Calculated properties

Within PBE+D3, zirconia [P4_2/nmc, no. 137] (remark: of the electrons alone, at long wavelengths) is found to have a refractive index of 2.35 and a birefringence of 0.142. Experimentally, ZrO2 (baddeleyite, P21/c) has a size of the birefringence of 0.07 (single crystal, at 589 nm). Experimentally, ZrO2 (tetragonal, P42/nmc) has a refractive index of 2.05 (film, visible region, approximate). Within r2SCAN, rock-salt barium sulfide [Fm-3m, no. 225] is found to have a formation energy of -2.4 eV per atom. As measured, it has a formation enthalpy of -459 kJ/mol, or -2.38 eV/atom (298 K, thermochemical tables). Fe3Al2Si3O12 [Ia-3d] was studied in HSEsol, where its bulk modulus equals 187 GPa. Experimentally, Fe3Al2Si3O12 (Ia-3d) has a bulk modulus of 169 GPa (garnet, adiabatic). Ba2BiInS5 [Cmc2_1, no. 36] was studied in optB86b-vdW, where its theoretical least direct gap equals 1.72 eV. Within r2SCANh, Fe2BP3O12 [P6_3/m, no. 176] is found to have a lattice constant a of 8.025 Å and a lattice constant c of 7.410 Å. Experimentally, it has a = 8.031, c = 7.409 Å (hexagonal). Within PBE, Na3Si17 [Fd-3m, no. 227] is found to have a formation energy of 0.0 eV per atom. huntite-type gadolinium iron borate was studied in r2SCAN+U, where its elastic constant C33 equals 214 GPa, its elastic constant C44 equals 50.3 GPa and its elastic constant C66 equals 74.5 GPa. YAuGe [P6_3mc, no. 186] was studied in r2SCAN, where its volume equals 21 Å³ per atom. When YAuGe (P63mc) is measured, the volume is 20.52 Å³/atom (diffraction). haydeeite (Cu3Mg(OH)6Cl2) was studied in BLYP, where its lattice constant a equals 6.413 Å and its lattice constant c equals 5.973 Å. When it is measured, a = 6.273, c = 5.747 Å (293 K, diffraction). Within an optimally tuned hybrid with spin-orbit coupling, platinum diselenide [P-3m1, no. 164] (on the r2SCAN structure) is found to have a theoretical band gap of 0.8 eV. When PtSe2 (1T, P-3m1) is measured, the band gap is 0.62 eV (film, bilayer, scanning tunneling spectroscopy). Within PBEsol, harmonic, on the crystal relaxed again in that, B1 chromium nitride (remark: relaxed again into space group Pmmn; without LO-TO splitting) is found to have a highest zone-center phonon frequency of 551 cm⁻¹. In the lab, CrN (Fm-3m) shows a highest zone-centre phonon of 403 cm⁻¹ (film, 300 K, far-infrared ellipsometry). Within vdW-DF-cx, TbMnO3 [Pnma] is found to have a lattice constant a of 5.828 Å, a lattice constant b of 7.330 Å and a lattice constant c of 5.219 Å. Experiment gives it a = 5.293, b = 5.838, c = 7.403 Å (orthorhombic distorted perovskite, 300 K, Pbnm setting, diffraction, on the paper's own axes).